## Tl$_2$LiAgBr$_2$Cl$_2$ [Pmm2]
DFT (PBEsol) results
lowest ω$_{opt}$(Γ) (< 0 if imaginary): -30.89 1/cm
optical absorption threshold at 10 per micron: 3.043 eV
power reflection coefficient at 589 nm: 17.75 %
real part of the complex refractive index at 589 nm: 2.456
extinction coefficient k at 589 nm: 0.000
real part of the complex refractive index at 193 nm: 1.696

## MnFe$_7$ [Im$\bar{3}$m]
MEAM (force field) results
lowest ω$_{opt}$(Γ) (< 0 if imaginary): 110.6 1/cm

## ScCo$_2$TaO$_6$ [R3]
PET-OMat-S (machine-learned potential) results
lowest ω$_{opt}$(Γ) (< 0 if imaginary): 115.2 1/cm

## InAlP$_2$ [P$\bar{4}$m2], +2% uniaxial strain along [001]
DFT (PBEsol) results
lowest ω$_{opt}$(Γ) (< 0 if imaginary): 97.53 1/cm
mean clamped-ion dielectric constant: 9.596
direction-averaged n(0): 3.098
observed: InAlP2 (alloy, F-43m): refractive index = 2.9251 (film, at 1735.21 nm, spectroscopic ellipsometry at 1.735 µm)

## Hg$_8$Te$_3$Se$_5$ [Cm]
r2SCAN+rVV10 results
lowest ω$_{opt}$(Γ) (< 0 if imaginary): 10.71 1/cm

## ZrSiS (zirconium silicon sulfide) [P4/nmm], -1% biaxial strain in the (110) plane
PET-OMat-S+D3(BJ) (machine-learned potential) results
lowest ω$_{opt}$(Γ) (< 0 if imaginary): 139.3 1/cm

## EuCo$_4$As$_3$ [P4/mmm]
DFT (PBEsol) results
lowest ω$_{opt}$(Γ) (< 0 if imaginary): 93.82 1/cm

## Ti$_3$MoCo$_2$Cu$_2$ [P4mm]
HSE06 hybrid DFT results
lowest ω$_{opt}$(Γ) (< 0 if imaginary): 118.4 1/cm

## PtCoNi14 [Amm2]
MACE-MPA-0 (machine-learned potential) results
lowest ω$_{opt}$(Γ) (< 0 if imaginary): 91.07 1/cm

## Co$_4$Fe$_2$PtNi$_3$ [P4mm]
MACE-MPA-0 (machine-learned potential) results
remark: doubtful: it relaxed to a cell whose proportions differ from the given one's by over 8%
lowest ω$_{opt}$(Γ) (< 0 if imaginary): 73.70 1/cm

## ZrSc$_5$AlAs$_2$ [Amm2]
PET-MAD-S 1.6 (machine-learned potential) results
lowest ω$_{opt}$(Γ) (< 0 if imaginary): 92.54 1/cm

## KAlSe$_2$ [I4/mcm]
PET-MAD-S 1.6 (machine-learned potential) results
lowest ω$_{opt}$(Γ) (< 0 if imaginary): 79.50 1/cm

## C9H5N [P-1], at 0.5 GPa
rVV10 results
remark: doubtful: the cell isn't fully relaxed
lowest ω$_{opt}$(Γ) (< 0 if imaginary): 29.30 1/cm

## MoNi$_2$Si$_2$ [I4/mmm]
SevenNet-l3i5 (machine-learned potential) results
lowest ω$_{opt}$(Γ) (< 0 if imaginary): -54.93 1/cm

## FeNi$_2$ [Pnma]
MACE-MPA-0 (machine-learned potential) results
lowest ω$_{opt}$(Γ) (< 0 if imaginary): 107.8 1/cm

## CdHf$_2$Mo [P4/mmm]
DFT (PBEsol) results
lowest ω$_{opt}$(Γ) (< 0 if imaginary): 85.53 1/cm

## Ba$_3$SrPd$_2$O$_6$ [C2]
MACE-MPA-0 (machine-learned potential) results
lowest ω$_{opt}$(Γ) (< 0 if imaginary): 37.75 1/cm

## HgZn4SSe4 [R3m]
Stillinger-Weber (force field) results
lowest ω$_{opt}$(Γ) (< 0 if imaginary): 36.41 1/cm

## NiAs-type palladium monotelluride
r2SCAN meta-GGA results
lowest ω$_{opt}$(Γ) (< 0 if imaginary): 74.02 1/cm

## SrRuTeO$_6$ [P312]
N12 results
lowest ω$_{opt}$(Γ) (< 0 if imaginary): 124.6 1/cm

## HfTaAl [P6$_3$/mmc]
MACE-MPA-0 (machine-learned potential) results
lowest ω$_{opt}$(Γ) (< 0 if imaginary): 47.72 1/cm

## MgIn$_2$AlSn$_2$ [Ibam]
DFT (PBEsol) results
lowest ω$_{opt}$(Γ) (< 0 if imaginary): 27.25 1/cm

## Ca$_3$Sc$_2$O$_6$ [I4/mmm]
vdW-DF3-opt1 results
lowest ω$_{opt}$(Γ) (< 0 if imaginary): -104.1 1/cm

## Zr8Pt [I4/mmm]
PET-MAD-S 1.6 (machine-learned potential) results
lowest ω$_{opt}$(Γ) (< 0 if imaginary): -41.96 1/cm

## SnPdTe$_3$Se [P3m1]
PET-OMAD-S (machine-learned potential) results
lowest ω$_{opt}$(Γ) (< 0 if imaginary): 42.11 1/cm

## Ti$_2$FePt [P4/mmm]
DFT (PBEsol) results
lowest ω$_{opt}$(Γ) (< 0 if imaginary): 94.39 1/cm

## Pb$_3$SSe$_2$ [P$\bar{3}$m1]
DFT (PBEsol) results
lowest ω$_{opt}$(Γ) (< 0 if imaginary): 43.57 1/cm

## AsCF5N2OSe2 [P21/c, no. 14]
rVV10 results
lowest ω$_{opt}$(Γ) (< 0 if imaginary): 20.57 1/cm

## YbB12 [Fm-3m]
PBEsol+D3(BJ)-ATM results
lowest ω$_{opt}$(Γ) (< 0 if imaginary): 55.59 1/cm

## Sc$_2$Al$_2$GaN$_5$ [R$\bar{3}$m]
DFT (PBEsol) results
lowest ω$_{opt}$(Γ) (< 0 if imaginary): 113.3 1/cm
mean clamped-ion dielectric constant: 7.839
direction-averaged n(0): 2.800
birefringence (n$_e$ − n$_o$): -0.061

## CdRhTe [F$\bar{4}$3m]
SOGGA results
lowest ω$_{opt}$(Γ) (< 0 if imaginary): 128.0 1/cm

## Sr$_2$FeO$_3$H [Immm]
DFT (PBEsol) results
remark: doubtful
lowest ω$_{opt}$(Γ) (< 0 if imaginary): 125.8 1/cm